Calculated properties

| Compound | Space group | Method | Remark | Result | observed |
|---|---|---|---|---|---|
| hexagonal K3SmGa3B12S12I | P6322, #182 | r2SCAN0 | 4f levels left out | calculated smallest direct gap 4.32 eV | optical gap 2.35 eV (diffuse reflectance) |
| portlandite Ca(OH)2 | - | BEEF-vdW | - | calculated electronic band gap 4.23 eV | - |
| spinel CoCr2O4 | - | rev-vdW-DF2 | - | spin moment of cobalt 2.21 Bohr magnetons; spin moment of chromium 2.29 Bohr magnetons | - |
| monoclinic SnGeS3 | P21/c, #14 | HSE06 | - | calculated smallest direct gap 2.50 eV | band gap 2.23 eV |
| cubic SnTe | - | BEEF-vdW | - | K0 37 GPa | bulk modulus 44.7 GPa (cubic, single crystal, 150 K, from single-crystal elastic constants) |
| monoclinic Y2Mo4O15 | P21/c, #14 | PBEsol | - | formation energy from the elements -2.47 eV per atom | - |
| orthorhombic Cr2SiO4 | Fddd, #70 | HSEsol | - | unit-cell parameter a 5.631 Å; b-axis lattice constant 9.650 Å; lattice parameter c 11.065 Å | a = 5.701, b = 9.585, c = 11.165 Å (diffraction, on the paper's own axes) |
| Ti2InC MAX phase | - | PBEsol | - | unit-cell parameter a 3.108 Å; lattice parameter c 14.034 Å | a = 3.134, c = 14.077 Å (polycrystal, X-ray diffraction) |